## RhTaO4 (I41md)
SevenNet-l3i5+D3(BJ) (machine-learned potential) results
E_form: -1.94 eV per atom

## Al2SeS (R3m), sheet, 2 layers
PBE+D3(BJ) results
average distance from each atom to its closest neighbor: 2.383 Å
thickness t measured between outermost atomic centres: 12.82 Å
average spacing between neighboring layers: 8.003 Å

## CdMgSSe (P3m1), In substituting for Cd, 1 in 9
rSCAN results
remark: doubtful: the moment doesn't fit the electron count, so bands are partly filled on this k-mesh
calculated largest energy gap near the Fermi level: 1.733 eV
calculated energy of the lowest unoccupied state relative to the highest occupied state: 0.000 eV

## WMoN2(11-20) (P3m1), 7.0 Å film
LDA results
average distance from each atom to its closest neighbor: 2.076 Å
slab thickness d between the centres of the outermost atoms: 5.501 Å
minimum interatomic distance: 2.016 Å

## BaCa2Sb2(11-20) (P-3m1), 5.1 Å film
LDA results
E_surf: 0.63 J m-2

## rhombohedral bismuth iron oxide
HSE03 results
calculated largest energy gap near the Fermi level: 3.379 eV
calculated energy of the lowest unoccupied state relative to the highest occupied state: 3.379 eV
largest local magnetic moment (spin contribution): 3.928 μ_B
expt.: ordered moment = 3.75 μB (R3c, for Fe)

## Ge2SeS (Pmc21)
HSE06 results
calculated energy gap: 1.50 eV
expt.: Ge2SeS (alloy, Pnma): band gap = 1.38 eV (polarised absorption and photoreflectance)

## thorium nitride, (001) film, about 13 Å thick, with La for the outermost Th
PBEsol results
vacuum work function: 1.82 eV

## magnesium monoxide, (001) film, about 10 Å thick, with Ge for the outermost Mg
HSE06 results
calculated minimum direct band gap: 3.422 eV

## corundum V2O3 (R-3c), (0001) surface, 9.5 Å film
PBE+D2 results
near-Fermi-level density of states (DOS, window half-width ≈ 0.2 eV): 0.541 states/eV per atom
spin polarization around the Fermi energy: 54.37 %
largest local magnetic moment (spin contribution): 1.242 μ_B

## TiNbRu2 (P4/mmm), (110) surface, 6.5 Å film
RPBE results
remark: doubtful: it includes the strain energy of another functional's geometry
E_surf: 2.12 J m-2

## K2AgNbS4 (Fddd)
r²SCAN results
m_h* (harmonic average over directions): 1.421 m_0